At the rMS-RPBEl level, C2H2Cl4 (No. 14) (remark: doubtful) shows a hole effective mass mh* harmonically averaged over directions of 3.108 m_e.
According to r2SCAN+rVV10, NTe (No. 63) (relaxed from Cmcm) has a bulk modulus of 41 GPa.
At the DFT (r2SCAN) level, Fe2OsP4Ru (No. 6) shows a formation enthalpy of -0.4 eV/atom.
According to MACE-MPA-0 (machine-learned potential), CaNb2O6 (No. 12) has a cell volume per atom of 14 Å3/atom. In the lab, CaNb2O6 (Pbcn) shows a volume of 12.41 Å³/atom (diffraction).
At the SevenNet-l3i5 (machine-learned potential) level, AuMn5 (No. 189) shows a formation enthalpy of 0.3 eV/atom.
According to GFN1-xTB (tight binding), Al6AsNP4 (No. 156) has a cell volume per atom of 20 Å3/atom.
According to MS0, C6H10Cl4N4Pt (No. 2) (at 0.5 gigapascals) (remark: doubtful) has a hole effective mass mh* harmonically averaged over directions of 5.275 m_e.
According to DFT-PBEsol, Cr3Hf2N6Nb (No. 156) has a density of states within about 0.4 eV of the Fermi energy of 0.411 states/eV per atom, a spin polarization near EF of 13.96 % and a highest spin moment of any atom of 2.387 μ_B.
According to MACE-MPA-0 (machine-learned potential), ordered SrAl0.5Ga0.5SnH (No. 156) has a formation enthalpy of -0.5 eV/atom.
According to rev-vdW-DF2, Al3Ga4N4P3 (No. 44) (remark: doubtful) has a density of states within about 0.4 eV of the Fermi energy of 0.075 states/eV per atom.
According to LDA (VWN), SrSbAsO6 (P-31m) (remark: doubtful: it includes the strain energy of another functional's geometry) has a relative energy vs. P312 ordering of 28.53 meV/atom.
According to DFT-PBEsol, ordered Mg0.5Cd0.5Se (No. 12) has a calculated Eg of 0.1 eV.
At the DFT (r2SCAN) level, K2FeSe2 (Ibam) shows a bulk modulus of 25 GPa.
According to HSE06+D3(BJ), FLuTe (No. 63) has a calculated minimum direct band gap of 2.810 eV.
According to TPSS, B2GeMgO6 (No. 148) (remark: doubtful) has an electron effective mass m* of 1.07 m_e.
At the hybrid DFT (HSE06) level, HgMg2SSe2 (No. 36) shows a cell volume per atom of 26 Å3/atom.
At the WC level, Fe5Pb (P4/mmm) (no spin) (remark: doubtful: it includes the strain energy of another functional's geometry) shows a relative energy vs. the run started from ferromagnetic order of 325.5 meV per Fe atom.
At the r2SCAN+D3(BJ) level, P (No. 71) (at 4 gigapascals) shows a density of states within about 0.4 eV of the Fermi energy of 0.233 states/eV per atom.
At the mBJ level, Cd4Se3Te (Cm) (+2.4% biaxial strain in the (100) plane) shows an electron effective mass m* of 0.17 m_e.
According to PET-OMat-S (machine-learned potential), HoTeH (P-6m2) (remark: not the ground state) has a cell volume per atom of 19 Å3/atom.
According to PET-MAD-S 1.6 (machine-learned potential), ordered Si0.5Ge0.125Sn0.375 (No. 156) (+1.6% (0001) biaxial strain) has a cell volume per atom of 26 Å3/atom.
According to DFT-PBEsol, Ag2Au4Cd3 (No. 12) (-0.8% (010) biaxial strain) has a cell volume per atom of 18 Å3/atom.
According to PET-OMAD-S+D3(BJ) (machine-learned potential), WSeS (C2/m) (C2/m order with 55% unlike pairs) has a formation enthalpy of -0.8 eV/atom.
According to mBEEF, BaCs2F4 (No. 139) has a calculated minimum direct band gap of 5.817 eV.
At the BEEF-vdW level, GeInP (No. 186) (remark: doubtful: it relaxed to a cell whose proportions differ from the given one's by over 8%) shows a cell volume per atom of 24 Å3/atom.
At the DFT-PBEsol level, MnO8Zn6 (No. 225) shows a formation enthalpy of -1.4 eV/atom.
At the SOGGA level, Fe2Na6O5 (No. 8) shows a net magnetic moment μ of 0.0 μB per atom.
At the DFT (r2SCAN) level, N3Nb2V (No. 8) shows a shortest center-to-vertex distance in the N coordination polyhedron of 2.087 Å and a longest N bond length in the first coordination shell of 2.222 Å.
At the DFT-PBEsol level, Ca7Bi3O2 (I4/mmm) (+1.6% biaxial strain in the (001) plane) shows a calculated Eg of 0.0 eV.
At the DFT-PBEsol level, Al5CuS2Se6 (No. 160) shows a calculated Eg of 0.8 eV.
According to hybrid DFT (HSE06), Al3NiRu (No. 156) has a cell volume per atom of 14 Å3/atom.
At the OFR2 level, N3Y2 (No. 164) shows a formation enthalpy of -0.7 eV/atom.